magnesium mercury oxide (MgHgO2) [C2/c, monoclinic]; DD-RSH-CAM; calculated band gap: 3.86 eV
calcium cadmium oxide (Ca2CdO3) [P-3m1, trigonal]; DFT (LDA); calculated band gap: 2.58 eV
PtRu3 [Pm-3m], on the lattice of PtCu3; AM05+SOC; calculated band gap: 0.00 eV
MgPtZn [Pm]; DFT-PBEsol; calculated band gap: 0.00 eV
Fr2Tl2I3Br [Pm, monoclinic], uniaxial strain ∥ [001]: +2%, transverse dimensions constant; DFT-HSE06; calculated band gap: 3.78 eV
B4Se4Cl3F [Amm2, orthorhombic]; r2SCAN+D3(BJ); calculated band gap: 2.23 eV
BaSi4O9 [C2, monoclinic]; DSH; calculated band gap: 8.27 eV
Mg2SSe [P-4m2]; DFT-HSE06; calculated band gap: 1.56 eV
Pb2SnSTe2 [Imm2]; HSE12; calculated band gap: 0.67 eV
magnesium cadmium sulfide (MgCd2S3) [P3m1, trigonal]; GW (G0W0@PBE); calculated band gap: 2.52 eV
molybdenum zirconium selenide (Mo3ZrSe8) [P-3m1, trigonal], in the unit cell of Hf3ZrSe8; SOGGA; calculated band gap: 0.00 eV
GaPSiS [P3m1, trigonal]; rev-vdW-DF2; calculated band gap: 0.84 eV
molybdenum tungsten oxide (MoW3O12) [P4, tetragonal]; B3PW91; calculated band gap: 1.91 eV
MgSnAsSb [R3m, rhombohedral]; BEEF-vdW (remark: doubtful: the gap is so narrow that the bands may be crossed or inverted); calculated band gap: 0.03 eV
monoclinic Ba2BiTaO6; DD-RSH-CAM; calculated band gap: 4.25 eV; vs experiment: Ba2BiTaO6 (R-3): band gap 3.2 eV (film, 40 nm, optical absorption)
LiFeSn2O6 [R3]; PBEsol+DMFT (remark: not the ground state); calculated band gap: 3.50 eV
LiSO3F [C2/m, monoclinic], under biaxial strain of +1.5% in the (001) plane, other dimensions fixed; DFT (LDA); calculated band gap: 5.90 eV
barium iridium bromide (BaIrBr6) [R-3m, rhombohedral]; DFT-HSE06; calculated band gap: 0.00 eV
Ni-Rh compound Ni3Rh [Pm-3m, cubic]; DFT-HSE06; calculated band gap: 0.00 eV
Ru-Rh compound RuRh2 [Immm, orthorhombic]; DFT (LDA); calculated band gap: 0.00 eV
Zr2SSe3 [C2/m, monoclinic]; HSE03; calculated band gap: 0.91 eV
lithium carbide (LiC) [Immm, orthorhombic]; DFT-PBEsol; calculated band gap: 3.15 eV
Ta-Nb compound Ta3Nb4 [I4/mmm, tetragonal], +0.75% isotropic strain within the (110) plane; r2SCAN+D3(BJ); calculated band gap: 0.00 eV
SnSi7 [P-4m2]; rVV10; calculated band gap: 0.34 eV
WC-type ZrTe, -0.75% uniaxial deformation along [11-20]; DFT-HSE06; calculated band gap: 0.00 eV
lanthanum cobalt nickel oxide (La2CoNiO6) [R-3, rhombohedral], strained +1.2% in shear between [11-20] and [1-100]; DFT-HSE06; calculated band gap: 1.12 eV
FeB-type HfSi, under 7.5 GPa pressure; DFT (LDA); calculated band gap: 0.00 eV
V-Pd-Cu-Au compound V6Pd2CuAu [Amm2, orthorhombic]; HISS; calculated band gap: 0.00 eV
HIrS2 [P3m1, trigonal]; GW (G0W0@r2SCAN); calculated band gap: 2.49 eV
A15 Nb3Rh, -0.75% isotropic strain within the (001) plane; DFT-HSE06; calculated band gap: 0.00 eV; vs experiment: unstrained Nb3Rh (Pm-3n): band gap 0 eV (a metal, no gap)
palladium silver fluoride (PdAg2F6) [P-31m, trigonal]; PBE0; calculated band gap: 3.00 eV
lanthanum tungsten nitride (LaWN3) [Cmcm, orthorhombic]; DFT-HSE06; calculated band gap: 2.14 eV; vs experiment: LaWN3 (R3c): band gap 1.2 eV (powder)